Simulation summary

Q: What does B3PW91 give for ordered Ge₀.₇₅Si₀.₂₅ (P3m1, No. 156) (-1.5% (0001) biaxial strain)?
A: The calculated band gap is 1.14 eV.

Q: What does HSE06@PBE give for alpha-magnesium orthosilicate (under 5 GPa pressure)?
A: The calculated band gap is 6.98 eV.
Measurements on Mg2SiO4 (forsterite, Pnma) at ambient pressure find a band gap of 8.8 eV.

Q: What does rVV10 give for NbBiSr₂O₆ (Pmm2, No. 25)?
A: The calculated band gap is 1.41 eV.

Q: What does HSE06@PBE give for LaYO3 (C2/m)?
A: The calculated band gap is 5.83 eV.

Task: estimate the PBE0 result for MgGeZnO₃ (P3m1, No. 156).
Answer: calculated band gap 2.33 eV

Task: estimate the HSE06+D3(BJ) result for ordered Mg₀.₇₅Zn₀.₂₅O (P4/mmm, No. 123).
Answer: calculated band gap 4.47 eV

Task: estimate the PBE result for SnZrSr₂O₆ (P4/mmm, No. 123).
Answer: calculated band gap 3.09 eV

Task: estimate the PBE0@PBE result for Sb₂SSeTe (R3m, No. 160) (+0.75% (0001) biaxial strain).
Answer: calculated band gap 1.04 eV

Task: estimate the PBEsol result for MoCrN₂ (P4/mmm, No. 123).
Answer: calculated band gap 0.00 eV

Task: estimate the PBEsol result for NbSi₃C₂Ge₂ (Amm2, No. 38) (under 10 GPa pressure).
Answer: calculated band gap 0.00 eV

Task: estimate the PBE result for V₃RuO₈ (Cmmm, No. 65) (remark: doubtful).
Answer: calculated band gap 0.00 eV

Q: What does r2SCAN0 give for MnCdTe₂ (Cm, No. 8)?
A: The calculated band gap is 3.24 eV.
Experimentally, MnCdTe2 (alloy, F-43m) has a band gap of 2.1 eV (293 K, optical absorption edge).

Task: estimate the RPBE result for Co3S4 (Fd-3m) (+1.5% biaxial strain in the (001) plane).
Answer: calculated band gap 0.00 eV

Task: estimate the PBE0@PBE result for a sheet of ordered InTe₀.₅Se₀.₃₇₅S₀.₁₂₅ (in-plane strain: +0.75%, biaxial).
Answer: calculated band gap 2.45 eV

Q: What does PBE give for Ta₂Cl (C2/m, No. 12)?
A: The calculated band gap is 0.00 eV.

Task: estimate the LDA result for Sr2CuCl4I2 (I4/mmm) (at 3 GPa).
Answer: calculated band gap 0.00 eV

Q: What does HSE06@PBE give for PbHfBa₂O₆ (P4/mmm, No. 123)?
A: The calculated band gap is 1.80 eV.

Task: estimate the PBEsol result for Mn₂SrBaO₅ (Pmc2₁, No. 26) (ferromagnetic configuration).
Answer: calculated band gap 0.00 eV

Task: estimate the LDA result for rutile hafnia.
Answer: calculated band gap 3.87 eV
Experimentally, HfO2 (monoclinic, P21/c) has a band gap of 6.0 eV (approximate).

Q: What does HSE06 give for YScLi₂S₄ (C2/m, No. 12) (using the Li₂ScBiS₄ cell parameters)?
A: The calculated band gap is 2.75 eV.

Task: estimate the rSCAN result for Hf4TiC2N3 (R3m) (-0.75% uniaxial strain along [0001]).
Answer: calculated band gap 0.00 eV

Q: What does r²SCAN give for Bi2ScTiO6 (I4/m)?
A: The calculated band gap is 0.00 eV.

Task: estimate the PBE result for VMnSb₂ (P3̄m1, No. 164).
Answer: calculated band gap 0.00 eV

Q: What does r2SCAN+rVV10 give for a sheet of GeSc2Se4?
A: The calculated band gap is 0.27 eV.

Task: estimate the GW (G0W0 from LDA) result for rutile magnesium fluoride (P4₂/mnm, No. 136) (-1.2% (001) biaxial strain).
Answer: calculated band gap 11.86 eV
Measurements on unstrained MgF2 (P42/mnm) find an optical gap of 11.8 eV (single crystal, approximate one-photon absorption edge).

Q: What does PBEsol give for a sheet of molybdenum ditelluride (ΔL/L0 = +4.5% along the in-plane direction orthogonal to a shortest lattice vector, other dimensions clamped)?
A: The calculated band gap is 1.03 eV.

Task: estimate the LDA result for spinel zinc gallate.
Answer: calculated band gap 2.63 eV

Task: estimate the PBEsol result for CsCl-type potassium chloride.
Answer: calculated band gap 4.99 eV
In the lab, KCl (Fm-3m) shows a band gap of 8.7 eV.

Q: What does HSE06 give for CdGeSe2 (P-6m2)?
A: The calculated band gap is 0.00 eV.

Q: What does PBEsol give for Co₃Pt₂Fe₃ (P4̄m2, No. 115) (+0.5% (001) biaxial strain)?
A: The calculated band gap is 0.00 eV.

Q: What does HSE06@PBE give for ordered Mg₂Sn₀.₅Si₀.₅O₄ (P3m1, No. 156) (uniaxially strained by +0.5% along [0001])?
A: The calculated band gap is 4.71 eV.

Q: What does GW (G0W0 from PBE) give for tausonite (STO) (uniaxially strained by +1.6% along [110])?
A: The calculated band gap is 3.23 eV.
Measurements on unstrained SrTiO3 (Pm-3m) find a band gap of 3.2 eV (powder, photoelectrochemical photocurrent spectrum).